First-principles data

[PBE+D3(BJ)] zirconium ditelluride (space group P-3m1): second-order elastic constant C13 = 16.03 GPa, second-order elastic constant C33 = 62.69 GPa, second-order elastic constant C44 = 24.68 GPa, Poisson's ratio (Voigt–Reuss–Hill average) = 0.197
[DFT-PBEsol] PbCuPF (space group P4/mmm): second-order elastic constant C13 = 31.78 GPa, second-order elastic constant C33 = 310.8 GPa, second-order elastic constant C44 = 17.19 GPa, Poisson's ratio (Voigt–Reuss–Hill average) = 0.299, longitudinal acoustic velocity (polycrystalline average) = 3.899 km/s, polycrystalline transverse sound velocity = 2.086 km/s
[PBE+D3(BJ)] In4Se3S (space group P3m1): second-order elastic constant C13 = 13.83 GPa, second-order elastic constant C33 = 37.25 GPa, second-order elastic constant C44 = 11.27 GPa
[DFT-r2SCAN] SnSiO4 (space group P-42_1m), keeping the SnGeO4 lattice: second-order elastic constant C13 = 115.3 GPa, second-order elastic constant C33 = 442.8 GPa, second-order elastic constant C44 = 77.04 GPa, Poisson's ratio (Voigt–Reuss–Hill average) = 0.230, longitudinal acoustic velocity (polycrystalline average) = 7.199 km/s, polycrystalline transverse sound velocity = 4.263 km/s
[GFN1-xTB (tight binding)] PbSi4C5 (space group I-4): second-order elastic constant C13 = 131.1 GPa, second-order elastic constant C33 = 295.1 GPa, second-order elastic constant C44 = 154.1 GPa, Poisson's ratio (Voigt–Reuss–Hill average) = 0.236, longitudinal acoustic velocity (polycrystalline average) = 8.132 km/s, polycrystalline transverse sound velocity = 4.778 km/s
[DFT-PBEsol] AlGaB2As4 (space group P-42m): second-order elastic constant C13 = 62.44 GPa, second-order elastic constant C33 = 184.6 GPa, second-order elastic constant C44 = 76.35 GPa, Poisson's ratio (Voigt–Reuss–Hill average) = 0.228, empirical Vickers hardness estimate = 9.638 GPa, longitudinal acoustic velocity (polycrystalline average) = 6.116 km/s
[PBEsol+D3] Al3P2As (space group P3m1): second-order elastic constant C13 = 46.40 GPa, second-order elastic constant C33 = 160.5 GPa, second-order elastic constant C44 = 37.73 GPa
[DFT-PBE] TiSiC2 (space group R3m): second-order elastic constant C13 = 93.36 GPa, second-order elastic constant C33 = 363.5 GPa, second-order elastic constant C44 = 31.06 GPa, Poisson's ratio (Voigt–Reuss–Hill average) = 0.326
[DFT-PBEsol] rutile VO2 (space group P42/mnm): second-order elastic constant C13 = 164.5 GPa, second-order elastic constant C33 = 435.2 GPa, second-order elastic constant C44 = 135.3 GPa, Poisson's ratio (Voigt–Reuss–Hill average) = 0.293
[DFT-PBE] ZrZn2Al (space group P4/mmm), keeping the ZrZn2Ga lattice: second-order elastic constant C13 = 57.87 GPa, second-order elastic constant C33 = 165.1 GPa, second-order elastic constant C44 = 73.66 GPa, Poisson's ratio (Voigt–Reuss–Hill average) = 0.224, longitudinal acoustic velocity (polycrystalline average) = 5.559 km/s, polycrystalline transverse sound velocity = 3.315 km/s
[DFT (LDA)] InGaS2 (space group P63mc): second-order elastic constant C13 = 18.60 GPa, second-order elastic constant C33 = 58.02 GPa, second-order elastic constant C44 = 14.08 GPa, Poisson's ratio (Voigt–Reuss–Hill average) = 0.270
[vdW-DF] Li2BiNbO6 (space group R-3): second-order elastic constant C13 = 63.35 GPa, second-order elastic constant C33 = 148.2 GPa, second-order elastic constant C44 = 73.91 GPa, Poisson's ratio (Voigt–Reuss–Hill average) = 0.228, longitudinal acoustic velocity (polycrystalline average) = 5.754 km/s, polycrystalline transverse sound velocity = 3.416 km/s
[DFT-PBEsol] Al3PAs2 (space group P3m1), on the lattice of Ga3PAs2: second-order elastic constant C13 = 44.98 GPa, second-order elastic constant C33 = 154.2 GPa, second-order elastic constant C44 = 36.39 GPa, Poisson's ratio (Voigt–Reuss–Hill average) = 0.282, longitudinal acoustic velocity (polycrystalline average) = 6.409 km/s, polycrystalline transverse sound velocity = 3.530 km/s
[DFT-PBEsol] Pb2SnGe (space group P-4m2): second-order elastic constant C13 = 30.88 GPa, second-order elastic constant C33 = 51.77 GPa, second-order elastic constant C44 = 21.39 GPa, Poisson's ratio (Voigt–Reuss–Hill average) = 0.315, longitudinal acoustic velocity (polycrystalline average) = 2.862 km/s, polycrystalline transverse sound velocity = 1.488 km/s
[DFT-PBE] In2AlP2As (space group P3m1): second-order elastic constant C13 = 32.69 GPa, second-order elastic constant C33 = 122.8 GPa, second-order elastic constant C44 = 29.21 GPa, Poisson's ratio (Voigt–Reuss–Hill average) = 0.271, empirical Vickers hardness estimate = 5.004 GPa, longitudinal acoustic velocity (polycrystalline average) = 4.981 km/s
[DFT-PBE] AgYSe2 (space group P3m1): second-order elastic constant C13 = 31.07 GPa, second-order elastic constant C33 = 63.68 GPa, second-order elastic constant C44 = 15.16 GPa
[DFT-PBEsol] LiLaAg2 (space group P4/mmm): second-order elastic constant C13 = 39.68 GPa, second-order elastic constant C33 = 58.73 GPa, second-order elastic constant C44 = 26.13 GPa, Poisson's ratio (Voigt–Reuss–Hill average) = 0.333, longitudinal acoustic velocity (polycrystalline average) = 3.276 km/s, polycrystalline transverse sound velocity = 1.638 km/s
[optB86b-vdW] osmium (space group P6_3/mmc): second-order elastic constant C13 = 234.9 GPa, second-order elastic constant C33 = 848.9 GPa, second-order elastic constant C44 = 258.2 GPa, Poisson's ratio (Voigt–Reuss–Hill average) = 0.239, longitudinal acoustic velocity (polycrystalline average) = 5.894 km/s, polycrystalline transverse sound velocity = 3.451 km/s [measured: C13 = 217.8 GPa (single crystal, 300 K), C33 = 819.9 GPa (single crystal, 300 K), C44 = 270 GPa (single crystal), Poisson's ratio = 0.25 (hexagonal, 293 K), longitudinal speed of sound = 5750 m/s, or 5.75 km/s (polycrystal, 293 K), transverse speed of sound = 3.34 km/s (hcp)]
[DFT (LDA)] wurtzite indium phosphide: second-order elastic constant C13 = 40.09 GPa, second-order elastic constant C33 = 141.1 GPa, second-order elastic constant C44 = 27.91 GPa, Poisson's ratio (Voigt–Reuss–Hill average) = 0.297, empirical Vickers hardness estimate = 5.121 GPa, longitudinal acoustic velocity (polycrystalline average) = 4.883 km/s [measured: InP (F-43m): Poisson's ratio = 0.36, Knoop hardness = 5.4 GPa, longitudinal speed of sound = 5.13 km/s]
[DFT-PBE] Ca2Zn2S3Se (space group P3m1): second-order elastic constant C13 = 33.08 GPa, second-order elastic constant C33 = 90.95 GPa, second-order elastic constant C44 = 0.57 GPa, Poisson's ratio (Voigt–Reuss–Hill average) = 0.437
[DFT (LDA)] MgZnSe2 (space group P3m1): second-order elastic constant C13 = 37.83 GPa, second-order elastic constant C33 = 104.7 GPa, second-order elastic constant C44 = 15.89 GPa
[RPBE] B2NP (space group P3m1): second-order elastic constant C13 = 48.28 GPa, second-order elastic constant C33 = 629.6 GPa, second-order elastic constant C44 = 164.4 GPa
[DFT-PBEsol] ScInN2 (space group P4/mmm): second-order elastic constant C13 = 127.4 GPa, second-order elastic constant C33 = 308.9 GPa, second-order elastic constant C44 = 130.1 GPa
[DFT-PBEsol] MoRu (space group P4/mmm): second-order elastic constant C13 = 244.2 GPa, second-order elastic constant C33 = 437.2 GPa, second-order elastic constant C44 = 162.6 GPa, Poisson's ratio (Voigt–Reuss–Hill average) = 0.309, longitudinal acoustic velocity (polycrystalline average) = 6.518 km/s, polycrystalline transverse sound velocity = 3.426 km/s
[DFT-PBE] PbHgTe2 (space group R-3m): second-order elastic constant C13 = 33.05 GPa, second-order elastic constant C33 = 57.62 GPa, second-order elastic constant C44 = 12.12 GPa, Poisson's ratio (Voigt–Reuss–Hill average) = 0.373, longitudinal acoustic velocity (polycrystalline average) = 2.588 km/s, polycrystalline transverse sound velocity = 1.165 km/s
[PBE+D3(BJ)] K3SI (space group R3): second-order elastic constant C13 = 10.14 GPa, second-order elastic constant C33 = 16.08 GPa, second-order elastic constant C44 = 8.23 GPa, Poisson's ratio (Voigt–Reuss–Hill average) = 0.318, longitudinal acoustic velocity (polycrystalline average) = 3.040 km/s, polycrystalline transverse sound velocity = 1.571 km/s
[DFT (LDA)] Al4Se3S (space group P3m1): second-order elastic constant C13 = 11.74 GPa, second-order elastic constant C33 = 38.23 GPa, second-order elastic constant C44 = 8.68 GPa
[rVV10] ScGe2SbTe5 (space group P3m1): second-order elastic constant C13 = 27.13 GPa, second-order elastic constant C33 = 66.03 GPa, second-order elastic constant C44 = 25.93 GPa, Poisson's ratio (Voigt–Reuss–Hill average) = 0.277
[GFN1-xTB (tight binding)] GeSi11 (space group P3m1): second-order elastic constant C13 = 45.55 GPa, second-order elastic constant C33 = 158.2 GPa, second-order elastic constant C44 = 40.37 GPa, Poisson's ratio (Voigt–Reuss–Hill average) = 0.270, empirical Vickers hardness estimate = 6.820 GPa, longitudinal acoustic velocity (polycrystalline average) = 7.751 km/s
[PBE+D3(BJ)] In3GaSe4 (space group P3m1): second-order elastic constant C13 = 11.30 GPa, second-order elastic constant C33 = 37.25 GPa, second-order elastic constant C44 = 8.59 GPa, Poisson's ratio (Voigt–Reuss–Hill average) = 0.268
[DFT-PBEsol] KSnP (space group P6_3mc): second-order elastic constant C13 = 15.86 GPa, second-order elastic constant C33 = 47.46 GPa, second-order elastic constant C44 = 17.04 GPa, Poisson's ratio (Voigt–Reuss–Hill average) = 0.237, longitudinal acoustic velocity (polycrystalline average) = 4.004 km/s, polycrystalline transverse sound velocity = 2.352 km/s
[DFT (LDA)] LaSc2S4I (space group P4/mmm): second-order elastic constant C13 = 37.83 GPa, second-order elastic constant C33 = 77.49 GPa, second-order elastic constant C44 = 5.85 GPa, Poisson's ratio (Voigt–Reuss–Hill average) = 0.385, longitudinal acoustic velocity (polycrystalline average) = 4.781 km/s, polycrystalline transverse sound velocity = 2.070 km/s